## Li3Ru3PdO8 [R-3m, rhombohedral]
DFT (PBEsol) results
energy of formation: -1.12 eV/atom

## InGaS2 [R3m, rhombohedral]
PBE+D3(BJ) results
density: 4.358 g/cm³
mean distance to the nearest neighbour: 2.442 Å
lattice constant a: 3.726 Å
lattice constant c: 23.65 Å
mean distance from the S site to its 3 nearest neighbours: 2.442 Å

## SnSi3Ge4 [I-42m]
HSE03 results
theoretical band gap: 0.85 eV

## LiAgS2 [Pnnm, orthorhombic]
DFT (PBEsol) results
theoretical band gap: 0.38 eV

## YAgAs2 [P4/nmm, tetragonal]
DFT (PBE) results
volume: 20.7 Å³/atom

## Hf3Si3N8 [P-6, hexagonal], lattice fixed to that of Ge3Si3N8
DFT (PBEsol) results
mean distance to the nearest neighbour: 1.784 Å
mean distance from the Hf site to its 4 nearest neighbours: 2.017 Å

## InLiO [P4/mmm]
DFT (r2SCAN) results
remark: doubtful: the average over energy may be far from the value at the Fermi level itself, and can even change the other way
density of states within about 0.4 eV of the Fermi level: 0.159 states/eV per atom

## NiBr2, sheet
DFT (PBE) results
remark: without LO-TO splitting
top optical phonon: 206 cm-1

## In3PAs2 [Imm2]
PET-OMat-S (machine-learned potential) results
remark: without LO-TO splitting
top optical phonon: 292 cm-1

## In2BPAs2 [I-4m2, tetragonal]
HSE06+D3(BJ) results
theoretical smallest direct gap: 0.510 eV

## CuGaO2 [Cmc21, orthorhombic], at 2.5 GPa
DFT (LDA) results
volume: 10.9 Å³/atom
experiment: CuGaO2 (R-3m) at ambient pressure: volume = 11.32 Å³/atom (diffraction)

## WSeTe [P-3m1, trigonal]
hybrid DFT (HSE06) results
theoretical band gap: 1.07 eV